Computed values

orthorhombic Cu₂V [Cmme] was studied in DFT-r2SCAN, where its volume equals 12 Å³ per atom.

Within the study of adsorption in HSE06+D4 (starting from r²SCAN's structures), the (116) surface of Zr4AlGe7 [I-4m2] is found to have an adsorption energy of H by HSE06+D4 of -0.52 eV, an adsorption energy of OH by HSE06+D4 of -1.666 eV and an adsorption energy of H less that of OH by HSE06+D4 of 1.14 eV.

trigonal Sb₂S [P3̄m1] was studied in r²SCAN+D4, where its density equals 5.52 g/cm³, its energy above competing phases equals 69 meV/atom and its states at Fermi level equals 0.04 per eV per atom.

monoclinic Hf₄AgCa₂₃O₃₂ [P2/m] was studied in DFT-r2SCAN, where its volume equals 14 Å³ per atom.

Within DFT-r2SCAN, the (104) surface of CaAg5In [Pnma] is found to have a work function of 4.0 eV.

Within r²SCANh, Ca8CrGe7O24 [P-1] (remark: the magnetic order is undecided) is found to have a net moment of 0.1 μB per atom.

Within r²SCAN+rVV10, C6O3N6 [P63/m] is found to have an energy of formation of -0.2 eV per atom.

Within DFT-r2SCAN, AgZnGaTe3 [C2221] is found to have an electronic permittivity by r2SCAN of 9.25.

Within DFT-r2SCAN, Mg2CdTe3 [Cc] is found to have an energy of the cheapest swap of two unlike atoms of 0.00 eV.

Within r²SCAN+rVV10, interstitial Li in MgHgSeS [R3m] (remark: may include the filling of a band) is found to have a binding energy of one added Li atom of 0.65 eV and a voltage for one added Li atom of 0.65 V.

Within the study of adsorption in HSE06+D4 (starting from r²SCAN+rVV10's structures), the monoclinic BiAg₃Se₄(001) surface [C2/m] (remark: on one of two sides that nearly tie) is found to have an adsorption energy of O less that of S by HSE06+D4 of 1.964 eV.

orthorhombic HfGeTe₃ [Pnma] was studied in r²SCANh, where its calculated band gap equals 0.8 eV.

Within r²SCAN+rVV10, AuCu3-type lanthanum tristannide is found to have an energy of formation of -0.6 eV per atom. In the lab, it shows a formation enthalpy of -243 kJ/mol (give or take 0.021, by direct calorimetry).

Within DFT-r2SCAN, orthorhombic Fe3B [Pnma] is found to have a shear modulus of 107 GPa and a Young's modulus of 274 GPa. As measured, Fe3B (amorphous) has a Young's modulus of 175.5 GPa (293 K).

Within DFT-r2SCAN, beta′-Mg₉Si₅ is found to have a net moment of 0.0 μB per atom.

Within DFT-r2SCAN, triclinic MnHfSi₂ [P1] (non-spin-polarized) is found to have an energy of formation of -0.5 eV per atom.

Within DFT-HSE06, orthorhombic lanthanum gallate (LaGaO₃) [Imma] is found to have a volume of 12 Å³ per atom. Measurements on LaGaO3 (Pnma) find a volume of 11.74 Å³/atom (diffraction).

Within DFT-HSE06, orthorhombic magnesium sulphate (MgSO₄) [Pnma] is found to have a calculated least direct gap of 7.89 eV.

Within DFT-r2SCAN, hexagonal Ga₂ZnAu₂ [P6₃/mmc] is found to have a volume of 19 Å³ per atom.

monoclinic Sr₄SeS₃ [C2/m] was studied in G0W0 with spin-orbit coupling, where its calculated band gap equals 4.2 eV.

orthorhombic SnPd₂Ca₂ [Fdd2] was studied in DFT-r2SCAN, where its shear modulus equals 23 GPa and its Young's modulus equals 62 GPa.

Within DFT-r2SCAN, Sc4N3 [C2/m] is found to have a bulk modulus of 158 GPa.

the orthorhombic HoNaGeO₄(010) surface [Pnma] was studied in DFT-r2SCAN (remark: may be polar), where its surface energy equals 1.3 J/m².

orthorhombic NiCoMg [Imma] was studied in DFT-r2SCAN, where its energy of formation equals -0.1 eV per atom.